Computed values

AsSbSeTe₂, isolated sheet, +6% biaxial strain in its plane by PBE → calculated band gap 0.15 eV
α-Ge by HSE06 → calculated band gap 0.31 eV
tetragonal ZrOS, -3.6% biaxial strain in the (110) plane by HSE06 → calculated band gap 1.60 eV
NaFeO2 [R-3m], spins ferromagnetic by rev-vdW-DF2 → calculated band gap 0.00 eV
SiGe [Cm], +1% biaxial strain in the (001) plane by GFN1-xTB (tight binding) → calculated band gap 0.26 eV [measured: Si0.5Ge0.5 (alloy, amorphous): optical gap = 1.43 eV (film, hydrogenated a-Si,Ge:H, about 50 at.% Ge, magnetron sputtered, Tauc plot)]
CsAuTe [Pmma], -1.2% biaxial strain in the (001) plane by mBJ → calculated band gap 1.67 eV
SiP [C2/m], on the lattice of GeP by rVV10 → calculated band gap 0.66 eV [measured: unstrained SiP (Cmc21): band gap = 1.71 eV]
Sr₂ZrSnO₆ [P4/mmm] by SCAN → calculated band gap 2.96 eV
wurtzite-derived β-CuGaO₂, -1% biaxial strain in the (100) plane by HSE06 → calculated band gap 1.33 eV [measured: unstrained CuGaO2 (Pna21): band gap = 1.47 eV (powder, diffuse reflectance absorption edge)]
monoclinic HfO₂ by r²SCANh → calculated band gap 5.46 eV [measured: band gap = 5.8 eV (monoclinic)]
TaNbS₃Se [P3m1], +1.6% biaxial strain in the (0001) plane by PBEsol → calculated band gap 0.00 eV
MoReS₂Se₂, isolated sheet, +0.8% biaxial strain in its plane by PBEsol → calculated band gap 0.00 eV
Li3BiS3 [R3c], at 5 GPa by HSE03 → calculated band gap 2.74 eV
PtSeTe [P3m1], -1.2% uniaxial strain along [11-20] by PBE → calculated band gap 0.00 eV
WMoS₃Se [P3m1], -1.6% biaxial strain in the (0001) plane by rev-vdW-DF2 → calculated band gap 0.54 eV
Si₂GeSn [R3m] by LDA+SOC → calculated band gap 0.00 eV
Tl₃RuF₆ [Fm3̄m] by PBE → calculated band gap 0.00 eV
double perovskite Cs₂AgInF₆, -3% uniaxial strain along [001] by r²SCAN → calculated band gap 2.47 eV
Pt₃S₂Se₄ [C2/m], -1.6% biaxial strain in the (001) plane by PBE0 → calculated band gap 0.62 eV
NbReTe₄ [P6̄m2] by MS2 → calculated band gap 0.00 eV
MgCdZn₂O₄ [Amm2], +2% uniaxial strain along [100], other dimensions held by PBE0@PBE → calculated band gap 2.96 eV
In₃GaTe₄ [I422], +1.5% biaxial strain in the (001) plane by PBEsol (remark: doubtful: the gap is so narrow that the bands may be crossed or inverted) → calculated band gap 0.13 eV
rutile (TiO₂), +1.5% shear strain between [100] and [001] by GW (G₀W₀@PBE) → calculated band gap 3.05 eV [measured: unstrained TiO2 (rutile, P42/mnm): band gap = 3.0 eV]
Mo₂SeTe₃ [P3m1], -0.5% biaxial strain in the (0001) plane by TASK → calculated band gap 0.85 eV